compound; symmetry; case; theory; remark; result; expt.
Al5HfIr; P4/mmm; titanium substitutional on hafnium, substitution level 1/4; SG4; -; substitution energy E_sub 0.2 eV; -
(11-20) BiLa3S2 surface; P-3m1; 6.4 Å slab; PBEsol; -; surface energy σ 1.0 J/m²; -
N8Si3Zr3; R3; carbon substitutional on nitrogen (next to 3 Zr), substitution level 1/16; PBEsol; -; "total magnetization of the cell 1 μ_B; maximum spin magnetic moment on a single atom 0.105 μ_B"; -
Mo2CrMn3; R-3m; Ni substituting for Cr, 1 in 4; r²SCAN; -; DOS near EF (about ±0.4 eV) 1.193 states/eV per atom; -
CaMgO8Sc4; R3m; -; optB88-vdW; -; "computed widest DOS gap near the Fermi level EF 3.844 eV; computed energy of the lowest unoccupied state relative to the highest occupied state 3.844 eV"; -
BiNa2O6Ta; R3; mercury substitutional on sodium (site 2 of 2), substitution level 1/8; r²SCAN; -; substitution energy E_sub 3.3 eV; -
Al2CaPt3; P6/mmm; neutral aluminum vacancy, 36 atoms per supercell; r²SCAN; -; DOS near EF (about ±0.4 eV) 0.322 states/eV per atom; -
(1 0 0) AuRbS2 surface; Cmcm; 14.2 Å slab; HSE06; -; computed smallest valence-to-conduction band gap at the same k-point 1.953 eV; -
ordered Mg0.2Cd0.8Se; I-4; -; PBEsol; -; "elastic modulus C13 45.11 GPa; elastic modulus C33 62.48 GPa; elastic modulus C44 22.18 GPa; Voigt-Reuss-Hill Poisson ratio ν_VRH 0.364; polycrystalline P-wave velocity 3.698 km/s; isotropic aggregate VS 1.710 km/s"; -
HfWO4; P4/nmm; (100) surface, 5.3 Å film; PBEsol; doubtful: the cells may differ in a second way, such as a distortion that only some of them made, so their differences needn't come from the stated change; electron work function 3.3 eV; -
(1 0 0) Ga2Ru2Sc surface; P4/mbm; 3.5 Å slab; HSE06; -; electron work function 4.2 eV; -
Al5CuTa2; P4/mmm; gold substitutional on copper, substitution level 1/4; PBEsol; -; DOS near EF (about ±0.4 eV) 0.553 states/eV per atom; -
C3Si5; I-42m; -; B1WC; -; "computed widest DOS gap near the Fermi level EF 1.061 eV; computed energy of the lowest unoccupied state relative to the highest occupied state 1.061 eV"; -
yttrium(III) selenide (Y2Se3); C2/m; neutral yttrium vacancy (site 3 of 3), 30-site supercell, μ_Y at the Y-rich limit; r²SCAN; -; defect formation enthalpy ΔHf 8.1 eV; -
VSnO4; I41md; (110) surface, 4.6 Å film; PBEsol; -; computed E_gap 0.0 eV; -
Cu2Eu3P4Zn2; P-3m1; neutral phosphorus on the copper site, 33 atoms per supercell; PBEsol; -; "average outward relaxation of the first-neighbor shell around the defect 0.155 Å; largest atomic shift in the host crystal 0.155 Å"; -
BaLa5Sb6; C2/m; K substituting for La (site 3 of 3), 1 in 15; r²SCAN; -; substitution energy E_sub 3.8 eV; -
Ag7Au; Fm-3m; platinum substitutional on silver (next to 12 Ag), substitution level 1/28; HSEsol; -; DOS near EF (about ±0.4 eV) 0.219 states/eV per atom; -
rock salt niobium carbide; Fm-3m; barium substitutional on niobium, substitution level 1/16; vdW-DF3-opt2; doubtful: it includes the strain energy of another functional's geometry; substitution energy E_sub 8.4 eV; -
O8P2SrTi; C2/c; -; r²SCAN; -; "cell parameter a 16.50 Å; cell length b 5.186 Å; unit-cell edge length c 8.153 Å; lattice parameter β (conventional cell) 116.7 degrees"; a = 16.462, b = 5.172, c = 8.119 Å (single crystal, single-crystal X-ray diffraction, on the paper's own axes)
Ti6PtAu; Pm-3; neutral Ti vacancy, 32-atom cell; r²SCAN; -; DOS near EF (about ±0.4 eV) 1.120 states/eV per atom; -
(1 0 0) Fe2Ge2Yb surface; I4/mmm; 7.7 Å slab; HISS; doubtful; electron work function 4.0 eV; -
(0 0 1) Co3Fe2Ni4 surface; C2/m; 10.5 Å slab; r²SCAN; -; "average nearest-neighbour interatomic distance 2.416 Å; slab thickness d between the centres of the outermost atoms 8.956 Å; minimum nearest-neighbour distance 2.393 Å"; -
BaSr; I41/amd; (110) surface, 10.1 Å film; HSE06; doubtful: it includes the strain energy of another functional's geometry; surface energy σ 0.3 J/m²; -